Calculated properties

r²SCAN run on Al1 Hf2 Mg1 Ni4 [P-3m1] finished: mean density of states in a window of roughly ±0.2 eV centred on EF = 0.597 states/eV per atom
LDA run on Nb1 S1 Se1 [P-3m1], P-3m1 order with 12% unlike pairs (remark: doubtful: it includes the strain energy of another functional's geometry) finished: ΔHf = -1.03 eV per atom
HSE06+D3(BJ) run on C10H6O6 [C2/c], at 0.5 GPa finished: computed smallest valence-to-conduction band gap at the same k-point = 3.236 eV
rVV10 run on C1 I2 Se4 [Pna21] (remark: doubtful: it relaxed to a cell whose proportions differ from the given one's by over 8%) finished: cell volume per atom = 30.2 Å³/atom
PET-MAD-S 1.6 (machine-learned potential) run on AuCu3-type YSn3 [Pm-3m] (remark: without LO-TO splitting) finished: highest optical phonon frequency at Γ = 142 cm⁻¹
DD-r2SCANH run on Ta2SnO6 [C2/c], -1% uniaxial strain along [010] finished: computed smallest valence-to-conduction band gap at the same k-point = 3.586 eV
r²SCAN run on B2 TiRu [Pm-3m], -1.5% uniaxial strain along [111] finished: cell volume per atom = 14.4 Å³/atom; vs measured: unstrained TiRu (Pm-3m): volume = 14.42 Å³/atom (diffraction)
M06-HF run on C14H4S12 [P-1], +1% uniaxial strain along [010] finished: computed smallest valence-to-conduction band gap at the same k-point = 7.112 eV
AM05 run on La1 Si2 Zn2 [P4/mmm] finished: ΔHf = -0.45 eV per atom
PBEsol+DMFT run on Co1 Zn1 [Pmmn], on the lattice of PdZn finished: maximum PM-phase persistent d-shell moment = 1.190 μ_B, maximum equal-time d-shell moment = 1.687 μ_B, mass enhancement m*/m = 4.464
LDA run on Sn3Si2GeN8 [Cm], at 2.5 GPa finished: cell volume per atom = 10.5 Å³/atom
SevenNet-l3i5 (machine-learned potential) run on Br1 Cl5 Cr1 Cs2 K1 [I4mm] finished: VRH shear modulus G = 7.41 GPa, VRH Young's modulus = 19.26 GPa, elastic stiffness coefficient c11 = 27.08 GPa, elastic stiffness coefficient c12 = 16.05 GPa, elastic stiffness coefficient c13 = 6.30 GPa, elastic stiffness coefficient c33 = 33.15 GPa
r²SCAN run on RuSi2 [Fm-3m] finished: calculated density = 5.834 g/cm3, average nearest-neighbour interatomic distance = 2.441 Å, lattice constant a = 5.636 Å, mean distance between the ruthenium site and the 8 closest atoms = 2.441 Å
PET-OMAD-S (machine-learned potential) run on MnP-type rhodium monoarsenide, -0.8% uniaxial strain along [001] finished: cell volume per atom = 15.3 Å³/atom; vs measured: unstrained RhAs (Pnma): volume = 15.09 Å³/atom (diffraction)
HSE run on Mg3ZnPb2S4Se2 [P1], +0.75% biaxial strain in the (001) plane finished: cell volume per atom = 26.7 Å³/atom
GGA-PBEsol run on Cr3 Pt1 [Pm-3m] finished: lowest optical phonon frequency at Γ (imaginary shown as negative) = 144.0 cm⁻¹